Computed values

crystal	space group	system	method	result	experiment
hexagonal ZnTe	P6₃mc	-	HSE06+D3	atomic volume 27.6 A^3/atom	volume = 27.59 Å³/atom (diffraction)
Mg13O12(O2)	R-3	-	DFT (r2SCAN)	elastic shear modulus 111 GPa; Young modulus 270 GPa	-
Al4SiO8	P-4m2	-	DFT (r2SCAN)	E_f -3.19 eV atom⁻¹	-
Ag₂InGaO₄	P3̄m1	-	DFT (r2SCAN)	E_f -1.28 eV atom⁻¹	-
TiGeF₆	Cc	-	a learned potential, harmonic, on a structure that the potential relaxed and DFT didn't	wavenumber of the lowest-lying q = 0 optical phonon computed with an ML potential (negative for an unstable mode) 22 cm⁻¹; MLIP highest zone-center phonon frequency without the non-analytical correction 774 cm⁻¹; lowest vibrational wavenumber among modes that double the unit cell (machine-learned force field, negative when imaginary) 32 cm⁻¹; largest imaginary phonon frequency from a machine-learning potential (given as negative, 0 if none) 0 cm⁻¹; highest phonon wavenumber calculated with a machine-learning force field 786 cm⁻¹; ⟨ωph⟩ (ML potential) 288 cm⁻¹	-
G-Nd₂Si₂O₇(101̄) surface	-	-	DFT (r2SCAN)	surface energy γ 0.94 J m-2	-
Sr₃LaGe₄O₁₂	Im3̄m	-	DFT (r2SCAN)	elastic shear modulus 118 GPa; Young modulus 293 GPa	-
NaGaSb₄	Pnma	temperature: 300	Boltzmann equation in PET-MAD, on a structure that the potential relaxed and DFT didn't	mean lattice thermal conductivity κL at 300 K (BTE, machine learning potential) 0.87 W/m·K; phonon thermal conductivity in the direction of highest conductivity at 300 K from Boltzmann transport calculations with an ML potential 1.65 W/m·K; phonon thermal conductivity κph in the direction where it is lowest, from the Boltzmann equation with an ML potential at 300 K 0.48 W/m·K; MLIP-based Boltzmann-transport lattice thermal conductivity anisotropy (highest/lowest direction) at 300 K 3.44; mean lattice contribution to the thermal conductivity at 300 K with all elements monoisotopic (Boltzmann equation, machine-learnt potential) 0.87 W/m·K; phonon ⟨Γ/ω⟩ at 300 K (MLIP, BTE) 3.40 %	-
Y₂BeO₄	Pnma	-	DFT (r2SCAN)	bulk modulus B0 118 GPa	-
PdTl(202̄1) surface	P6₃/mmc	-	DFT (r2SCAN)	surface energy γ 0.80 J m-2	-
BaAc₂ZnTe₅	I4/mcm	-	hybrid DFT (HSE06)	computed Eg (direct) 1.24 eV	-
SrSc₂O₄	Cmcm	-	Boltzmann equation in the hybrid HSE06	coherence fraction κC/κL at 300 K (HSE06, BTE) 5.42 %; anisotropy factor κ_lat(max)/κ_lat(min) at T = 300 K from the BTE with the HSE06 hybrid functional 1.61; κL along the lowest-κ direction at 300 K (HSE06, BTE) 6.65 W/m·K; average phonon broadening relative to mode frequency at 300 K from the BTE with the HSE06 hybrid functional 2.05 %; directionally averaged HSE06 κL at 300 K 8.29 W/m·K	-